| compound | space group | case | method | result | measured |
|---|---|---|---|---|---|
| Cu3Au-type PtNi$_3$ | - | - | DFT (PBE) | length of lattice vector a 3.655 Å; density ρ 12.62 g/cm3; average nearest-neighbour interatomic distance 2.584 Å | a = 3.646 Å (295 K) |
| NdLa | R-3m | +1.5% biaxial strain in the (0001) plane | DFT (PBE) | length of lattice vector a 3.737 Å; unit-cell parameter c 17.95 Å; density ρ 6.496 g/cm3; average nearest-neighbour interatomic distance 3.689 Å; shortest center-to-vertex distance in the La coordination polyhedron 3.689 Å; maximum distance from La to its first-shell neighbors 3.737 Å | - |
| SnGeSi$_2$O$_8$ | Imm2, No. 44 | biaxial ε$_∥$ = +1.2%, (100) plane | DFT (PBEsol) | length of lattice vector a 6.150 Å; b 6.397 Å; unit-cell parameter c 5.830 Å; density ρ 5.438 g/cm3; average nearest-neighbour interatomic distance 1.822 Å; shortest center-to-vertex distance in the Ge coordination polyhedron 1.883 Å | - |
| NaAgHgTe$_2$ | P$\bar{4}$m2, No. 115 | - | DFT (PBEsol) | length of lattice vector a 4.654 Å; unit-cell parameter c 6.821 Å; density ρ 6.594 g/cm3; average nearest-neighbour interatomic distance 2.880 Å | - |
| α-GeSe | Pnma | -2.4% biaxial strain in the (100) plane | rev-vdW-DF2 | length of lattice vector a 11.09 Å; b 3.798 Å; unit-cell parameter c 4.276 Å; density ρ 5.593 g/cm3; average nearest-neighbour interatomic distance 2.588 Å; relative change in the (100) interplanar spacing 0.773 % | GeSe (orthorhombic alpha-GeSe, Pnma): a = 10.833, b = 3.836, c = 4.395 Å (single crystal, 250.7 K, Pnma setting, single-crystal XRD, on the paper's own axes); unstrained GeSe (Pnma): density = 5.6 g/cm³ |
| TaWCN | Pmm2, No. 25 | biaxial ε$_∥$ = -1%, (001) plane | DFT (PBEsol) | length of lattice vector a 2.819 Å; b 2.891 Å; unit-cell parameter c 5.082 Å; density ρ 15.66 g/cm3; average nearest-neighbour interatomic distance 2.189 Å; shortest center-to-vertex distance in the Ta coordination polyhedron 2.194 Å | - |
| CeLaCo$_2$Si$_2$ | P4mm, No. 99 | biaxial ε$_∥$ = +0.5%, (001) plane | DFT (PBEsol) | length of lattice vector a 4.003 Å; unit-cell parameter c 6.870 Å; density ρ 6.835 g/cm3; average nearest-neighbour interatomic distance 2.527 Å; shortest center-to-vertex distance in the Co coordination polyhedron 2.302 Å; maximum distance from Co to its first-shell neighbors 2.330 Å | - |
| 2H-SiC | P63mc | - | DFT (PBEsol) | length of lattice vector a 3.081 Å; unit-cell parameter c 5.057 Å; density ρ 3.202 g/cm3; average nearest-neighbour interatomic distance 1.887 Å; shortest center-to-vertex distance in the Si coordination polyhedron 1.887 Å; maximum distance from Si to its first-shell neighbors 1.900 Å | a = 3.079, c = 5.053 Å (2H wurtzite, single crystal, X-ray diffraction), density = 3.2 g/cm³ (2H wurtzite, single crystal, X-ray density, X-ray diffraction) |
| delafossite CuTaN2 | R-3m | -2% uniaxial strain along [1-100] | DFT (r2SCAN) | length of lattice vector a 3.099 Å; unit-cell parameter c 17.51 Å; density ρ 9.215 g/cm3; average nearest-neighbour interatomic distance 1.908 Å; shortest center-to-vertex distance in the Cu coordination polyhedron 1.851 Å; maximum distance from Cu to its first-shell neighbors 1.851 Å | unstrained CuTaN2 (R-3m): a = 3.136, c = 17.438 Å (powder) |
| BaSrCrBiSe$_6$ | F$\bar{4}$3m, No. 216 | - | DFT (PBE) | length of lattice vector a 10.53 Å; density ρ 5.459 g/cm3; average nearest-neighbour interatomic distance 2.751 Å | - |
| InBP$_2$ | R3m, No. 160 | - | DFT (PBE) | length of lattice vector a 3.687 Å; unit-cell parameter c 37.74 Å; density ρ 4.207 g/cm3; average nearest-neighbour interatomic distance 2.171 Å | - |
| Al$_2$AsSb | P3m1, No. 156 | biaxial ε$_∥$ = -1%, (0001) plane | DFT (PBEsol) | length of lattice vector a 4.135 Å; unit-cell parameter c 6.923 Å; density ρ 4.061 g/cm3; average nearest-neighbour interatomic distance 2.511 Å; shortest center-to-vertex distance in the Sb coordination polyhedron 2.600 Å; maximum distance from Sb to its first-shell neighbors 2.665 Å | - |
| theta-aluminum oxide | - | biaxial ε$_∥$ = -1.6%, (001) plane | DFT (PBEsol) | length of lattice vector a 11.64 Å; b 2.876 Å; unit-cell parameter c 5.695 Å; density ρ 3.662 g/cm3; average nearest-neighbour interatomic distance 1.785 Å; shortest center-to-vertex distance in the O coordination polyhedron 1.753 Å | Al2O3 (C2/m): a = 11.795, b = 2.91, c = 5.621 Å (powder, diffraction structure refinement, on the paper's own axes); unstrained Al2O3 (θ, C2/m): density = 3.56 g/cm³ (293 K) |
| Ti5Se4 | I4/m | -0.75% biaxial strain in the (001) plane | DFT (r2SCAN) | length of lattice vector a 9.607 Å; unit-cell parameter c 3.512 Å; density ρ 5.688 g/cm3; average nearest-neighbour interatomic distance 2.589 Å; shortest center-to-vertex distance in the Ti coordination polyhedron 2.579 Å; maximum distance from Ti to its first-shell neighbors 2.838 Å | - |
| TiSnSSe$_3$ | - | 2D sheet | DFT (PBE) | length of lattice vector a 3.642 Å; b 6.589 Å; average nearest-neighbour interatomic distance 2.546 Å; geometric thickness (center to center of the outermost atoms) 3.122 Å; shortest center-to-vertex distance in the Sn coordination polyhedron 2.652 Å; maximum distance from Sn to its first-shell neighbors 2.859 Å | - |
| WZr$_2$SnTe$_8$ | Pm, No. 6 | under an applied pressure of 4 GPa | rev-vdW-DF2 | length of lattice vector a 6.985 Å; b 3.713 Å; unit-cell parameter c 12.87 Å; density ρ 7.645 g/cm3; average nearest-neighbour interatomic distance 2.804 Å | - |